{"compound": "Rh3PtGa2", "space_group": "P2/m, monoclinic", "method": "r²SCAN+SOC", "volume per atom [Å3/atom]": 14.0}
{"compound": "LaAuZn2", "space_group": "R3m, rhombohedral", "method": "DFT-PBEsol", "volume per atom [Å3/atom]": 21.0}
{"compound": "HfCuZn", "space_group": "P-6m2", "method": "PET-OMat-S (machine-learned potential)", "volume per atom [Å3/atom]": 15.9}
{"compound": "LaAs2O4I", "space_group": "P4/mmm, tetragonal", "method": "MACE-MPA-0 (machine-learned potential)", "volume per atom [Å3/atom]": 16.2}
{"compound": "SeS", "space_group": "P1, triclinic", "system": "under biaxial strain of -1.5% in the (010) plane", "method": "r²SCAN+rVV10", "remark": "doubtful: it relaxed to a cell whose proportions differ from the given one's by over 8%", "volume per atom [Å3/atom]": 25.6}
{"compound": "MoCo3", "space_group": "I4/mmm", "method": "EAM (force field)", "volume per atom [Å3/atom]": 12.3, "expt.": "MoCo3 (P63/mmc): volume = 11.69 Å³/atom (diffraction)"}
{"compound": "NiSe", "space_group": "R-3m, rhombohedral", "method": "DFT (LDA)", "volume per atom [Å3/atom]": 16.7, "expt.": "NiSe (P63/mmc): volume = 15.51 Å³/atom (diffraction)"}
{"compound": "Cu3In2AlO6", "space_group": "C2/m, monoclinic", "method": "DFT-PBEsol", "volume per atom [Å3/atom]": 12.3}
{"compound": "TiN", "system": "under biaxial strain of -2% in the (111) plane", "method": "LAK", "volume per atom [Å3/atom]": 9.5, "expt.": "unstrained TiN (Fm-3m): volume = 9.49 Å³/atom (diffraction)"}
{"compound": "L10 VPt", "system": "-1% strain applied along the [001] axis", "method": "DFT-PBEsol", "volume per atom [Å3/atom]": 13.8, "expt.": "unstrained VPt (P4/mmm): volume = 14.08 Å³/atom (diffraction)"}
{"compound": "MgZr3Pt2CuAl2", "space_group": "Amm2, orthorhombic", "method": "DFT-PBEsol", "volume per atom [Å3/atom]": 17.4}
{"compound": "Au2In2Sb", "space_group": "P-3m1", "method": "MACE-MPA-0 (machine-learned potential)", "volume per atom [Å3/atom]": 24.8}
{"compound": "4H-ZnS", "system": "at 5 GPa", "method": "DFT-r2SCAN", "volume per atom [Å3/atom]": 18.5, "expt.": "ZnS (4-layer polytype, P63mc) at ambient pressure: volume = 19.81 Å³/atom (diffraction)"}
{"compound": "B3P2Sb", "space_group": "P3m1, trigonal", "system": "under biaxial strain of +1.5% in the (0001) plane", "method": "AM05", "volume per atom [Å3/atom]": 13.9}
{"compound": "Co2LiSn", "space_group": "Fm-3m, cubic", "method": "DFT-PBEsol", "volume per atom [Å3/atom]": 12.5}
{"compound": "ordered Ta0.75Nb0.25N", "space_group": "P-6m2, hexagonal", "method": "DFT-PBEsol", "volume per atom [Å3/atom]": 10.6}
{"compound": "KAsF4", "space_group": "C2, monoclinic", "system": "under biaxial strain of -0.75% in the (001) plane", "method": "DFT-r2SCAN", "volume per atom [Å3/atom]": 16.9}
{"compound": "Sc2ZrAlN", "space_group": "P4/mmm, tetragonal", "method": "DFT-r2SCAN", "volume per atom [Å3/atom]": 17.2}
{"compound": "PtCu3", "space_group": "Pm-3m, cubic", "method": "PET-OMAD-S (machine-learned potential)", "volume per atom [Å3/atom]": 12.3}
{"compound": "Rh2Co3Ni", "space_group": "C2/m, monoclinic", "system": "-1% strain applied along the [001] axis", "method": "HSE12s", "volume per atom [Å3/atom]": 13.5}
{"compound": "Li2MgCl4", "space_group": "Cmmm, orthorhombic", "method": "SevenNet-l3i5 (machine-learned potential)", "volume per atom [Å3/atom]": 20.2}
{"compound": "SrAg4Sb2", "space_group": "R-3m, rhombohedral", "system": "+3% strain applied along the [11-20] axis", "method": "DFT-HSE06", "volume per atom [Å3/atom]": 24.0, "expt.": "unstrained SrAg4Sb2 (R-3m): volume = 23.19 Å³/atom (295 K, diffraction)"}
{"compound": "β-NaS", "system": "under biaxial strain of +3% in the (0001) plane", "method": "PET-OMat-S (machine-learned potential)", "volume per atom [Å3/atom]": 23.7, "expt.": "unstrained NaS (R-3m): volume = 26.23 Å³/atom (diffraction)"}
{"compound": "Pd10CdIn", "space_group": "C2/m, monoclinic", "method": "DFT-r2SCAN", "volume per atom [Å3/atom]": 15.6}